First-principles data

Calculations on In2AlP3 (I-4m2) with PET-OMat-S (machine-learned potential) yield a formation energy per atom of -0.35 eV per atom. With GGA-PBE, we obtain for MoRu2Al (P4/mmm) a formation energy per atom of -0.27 eV per atom. Calculations on C2MoTaW (R3m) with optB88-vdW (remark: doubtful: it includes the strain energy of another functional's geometry) yield a formation energy per atom of -0.16 eV per atom. With GGA-PBEsol, we obtain for HfNiSi (F-43m) a formation energy per atom of -0.86 eV per atom. With GGA-PBEsol, we obtain for rock-salt InSb (Fm-3m) a formation energy per atom of 0.01 eV per atom. Experimentally, InSb (cubic, F-43m) has a formation enthalpy of -30.5 kJ/mol, or -0.158 eV/atom (298 K). Calculations on AlCo2Ta (P4/mmm) with AM05 yield a formation energy per atom of -0.41 eV per atom. With GGA-PBEsol, we obtain for AuInPd (F-43m) a formation energy per atom of -0.11 eV per atom. With PW91, we obtain for ScAlN2 (R-3m) (remark: doubtful: it includes the strain energy of another functional's geometry) a formation energy per atom of -1.80 eV per atom. With GGA-PBE, we obtain for MoPt (Pmma) a formation energy per atom of -0.32 eV per atom. With PET-OMAD-S (machine-learned potential), we obtain for CsCl-type CuPd a formation energy per atom of -0.11 eV per atom. In the lab, it shows a formation enthalpy of -25.3 kJ/mol. Calculations on C2MoV (R3m) with GGA-PBE (remark: doubtful: it includes the strain energy of another functional's geometry) yield a formation energy per atom of 0.23 eV per atom. Calculations on ordered Ga0.5In0.5P (P-4m2) with PET-OMAD-S (machine-learned potential) yield a formation energy per atom of -0.28 eV per atom.